Calculated properties

| formula | symmetry | case | theory | remark | result | measured |
|---|---|---|---|---|---|---|
| CaAlGe | #189 | - | DFT (r2SCAN) | - | cell volume per atom 22.8 Å3/atom | - |
| Mg6SeS5 | #12 | - | DFT (r2SCAN) | - | formation energy from the elements -1.63 eV atom⁻¹ | - |
| Ca3SnTe4 | #221 | - | DFT (r2SCAN) | - | formation energy from the elements -1.50 eV atom⁻¹ | - |
| Sc4Ti3O12 | #2 | - | DFT (r2SCAN) | - | bulk modulus K 188 GPa | - |
| Bi2SbTe | R-3m | - | r²SCAN+rVV10, from the Fermi surface | - | ⟨ħω_p⟩ 8.48 eV | - |
| Ba2CeO4 | #189 | - | hybrid DFT (HSE06) | - | theoretical band gap 3.92 eV | - |
| orthorhombic lead magnesium tungstate | - | - | DFT (r2SCAN) | - | cell volume per atom 13.1 Å3/atom | volume = 12.88 Å³/atom (diffraction) |
| 1T-germanium disulfide | #164 | - | DD-r²SCANH with spin-orbit coupling | - | excess of the smallest direct bandgap over the fundamental bandgap at the DD-r2SCANH level 0.61 eV | - |
| cadmium titanate | #62 | - | r²SCANh | - | theoretical minimum vertical gap between the valence and conduction bands 3.48 eV; theoretical band gap including spin-orbit coupling 3.47 eV; density 6.36 g cm⁻³; ΔE vs. competing phases 28 meV atom⁻¹ | band gap = 2.8 eV (powder, diffuse reflectance), density = 6.5 g/cm³ (orthorhombic, 298 K) |
| NaZrSe2 | #141 | - | DFT (r2SCAN) | - | hyperbolic bandwidth 0.24 eV; CIELAB chroma 9; CIE L* 50; color coordinate a* 1; b* component in CIE L*a*b* color space -9; smallest principal plasma frequency ħω_p 1.74 eV | - |
| K3GaI6 | #36 | - | DFT (r2SCAN) | - | density 3.31 g cm⁻³; ΔE vs. competing phases 66 meV atom⁻¹; cohesive energy E_c 2.52 eV atom⁻¹ | - |
| tetragonal TaNi3 | - | - | DFT (PBEsol) | - | density 12.45 g cm⁻³; ΔE vs. competing phases -73 meV atom⁻¹; DOS at the Fermi level 0.37 per eV per atom | - |
| CuGaGe2P4 | Pmm2 | - | r²SCAN+rVV10 | - | cell volume per atom 19.3 Å3/atom | - |
| Zr2Te3 | #148 | (2-1-13)-oriented surface | r²SCAN+rVV10 | - | E_surf 0.67 J m⁻² | - |
| Sc2TcNi | #123 | (112)-oriented surface | DFT (r2SCAN) | perhaps lowered by a distortion | E_surf 1.74 J m⁻² | - |
| rutile TaO2 | P42/mnm | - | r²SCAN+rVV10 | - | transport spin polarisation P_t (negative for minority spin) 0.00 %; rms Fermi velocity 5.55 10⁵ m/s; smallest principal value of the plasma frequency tensor 3.01 eV; resistivity–mean free path product 12.1 10⁻¹⁶ Ω m²; (ρλ)_min (best transport axis) 6.3 10⁻¹⁶ Ω m²; worst-axis ρλ product 22.5 10⁻¹⁶ Ω m² | - |
| K2NiO2 | #71 | - | r²SCAN+U | - | bulk modulus K 70 GPa | - |
| K2Li2Ba4Ag4Po3Te9 | #25 | wavelength: 633, thickness: 10 | PBEsol, from the optical spectrum | - | Drude plasma frequency 4.38 eV | - |
| Sc2Al5Si | #123 | (113)-oriented surface | r²SCAN+rVV10 | - | E_surf 1.32 J m⁻² | - |
| NiGa12O19 | #1 | - | hybrid DFT (HSE06) | - | theoretical band gap 3.36 eV | - |
| Cu6Ge2HI7 | P3m1 | - | r²SCAN with independent particles and HSE06's gap, where absorption reaches 1 per μm | - | absorption onset (α = 1 μm⁻¹) 1.06 eV | - |
| bismuth iodate sulfate | #14 | - | DFT (r2SCAN) | - | shear modulus of elasticity 32 GPa; Young's modulus 75 GPa | - |
| MgTi2Ta2O10 | P42/mnm | - | hybrid DFT (HSE06) | - | theoretical band gap 3.88 eV | - |
| Ba2BiAlTe3Se2 | #62 | gap: HSE06 | r²SCAN with the gap of HSE06, with independent particles | - | film thickness required to reach an optical density of 3 at 193 nm 58 nm; n_film(193 nm) 1.60; 193 nm k value of the film 1.87 | - |